First-principles data

Crystal	Symmetry	System	measured	Functional	Remark	Result
Ca2N2Br	C2/c	-0.5% biaxial strain in the (010) plane	-	PET-MAD-S 1.6 (machine-learned potential)	-	volume 18 Å³/atom
orthorhombic Si$_{4}$CSn$_{3}$	Pmm2, #25	+2% biaxial strain parallel to (001), zero out-of-plane strain	-	HSE06	-	theoretical band gap 0.0 eV
orthorhombic ordered Y$_{2}$PTe$_{0.25}$Se$_{0.75}$	Imm2, #44	at p = 1 GPa	-	PBEsol	-	volume 23 Å³/atom
Au2CuIn	Fm-3m	-	-	PET-OMAD-S (machine-learned potential)	-	energy relative to the Pmmn structure 31.50 meV/atom
monoclinic Pt-Rh-Ni-Al compound Pt$_{4}$Rh$_{2}$NiAl$_{7}$	C2/m, #12	-	-	HISS	-	density of states within about 0.4 eV of the Fermi level 0.307 states/eV per atom
Te3As4	R-3m	+3% uniaxial strain along [0001], other dimensions held	-	BEEF-vdW	doubtful: the k-mesh, or the interpolation on it, may be too coarse	density of states within about 0.4 eV of the Fermi level 0.188 states/eV per atom
rhombohedral Ni-Pd-Sn compound Ni$_{2}$PdSn$_{4}$	R$\bar{3}$m, #166	-	-	PET-OMat-S (machine-learned potential)	-	lowest optical phonon at the zone centre (negative if imaginary) 76.56 cm⁻¹
cubic bismuth(III) fluoride	-	-	a = 5.785 Å (295 K, diffraction), density 8.3 g/cm³ (cubic, 298 K)	r2SCAN	-	lattice constant a 5.709 Å; density 9.494 g/cm³; mean distance to the nearest neighbour 2.472 Å